DFT results

| formula | space group | theory | result | experiment |
|---|---|---|---|---|
| Ca₂AsI | R3̄m, No. 166 | r2SCAN+rVV10 | cell volume per atom 30 A^3/atom | volume = 31.10 Å³/atom (diffraction) |
| TaCo₃ | P6₃/mmc, No. 194 | r2SCAN | magnetization M 0.0 μ_B/atom | - |
| Ga2TiIr3O12 | Cmmm | r2SCAN | magnetization M 0.0 μ_B/atom | - |
| Li₃Cd₂₀SbSe₂₄ | R3, No. 146 | r2SCAN+rVV10 | shear modulus 12 GPa; Young's modulus (Y) 34 GPa | - |
| beta-NaFeO2-type MgSiN₂ | - | HSE06 | theoretical electronic band gap 5.6 eV | band gap = 5.6 eV (X-ray emission and absorption) |
| Th₁₃N₁₄ | R3̄m, No. 166 | r2SCAN | cell volume per atom 17 A^3/atom | - |
| Li₇MgCd₄GaGe₃O₁₆ | P1, No. 1 | r2SCAN | theoretical electronic band gap 2.6 eV | - |
| Ti₄Co₄SnSb₃ | P4̄3m, No. 215 | r2SCAN | mass per unit volume 7.49 g/cm3; atomization energy per atom 4.60 eV atom⁻¹; DOS(E_F) 0.883 per eV per atom | - |
| Mg₃Nb₆O₁₁ | P3̄m1, No. 164 | r2SCAN | cell volume per atom 12 A^3/atom | volume = 11.80 Å³/atom (diffraction) |
| Zr₅Ge₄ | Cmce, No. 64 | r2SCAN | mass per unit volume 6.98 g/cm3; energy relative to the most stable decomposition products 35 meV/atom; atomization energy per atom 5.77 eV atom⁻¹; DOS(E_F) 0.49 per eV per atom | - |
| ordered Ge₃Ir₂Te₁.₅Se₁.₅ | R3̄, No. 148 | HSE06 | theoretical electronic band gap 1.3 eV | - |
| ordered Hg₁₇.₅Cd₀.₅O₁₉ | P1, No. 1 | HSE06 | magnetization M 0.0 μ_B/atom | - |
| CrGeSbO₆ | P4₂nm, No. 102 | r2SCAN+U | highest magnetic moment on any atom 2.42 μB; volume magnetization μ_0M 0.00 T; ferromagnetic stabilization energy relative to the lowest competing magnetic order -2 meV per magnetic atom | - |
| Zn₃Ti₂O₇ | Cmc2₁, No. 36 | r2SCAN | cell volume per atom 10 A^3/atom | - |
| Bi₂Te₃ | R3̄m, No. 166 | evGW0 | theoretical electronic band gap 1.2 eV | band gap = 0.13 eV (trigonal) |
| Sn₂GeO₆ | P321, No. 150 | r2SCAN | shear modulus 108 GPa; Young's modulus (Y) 277 GPa | - |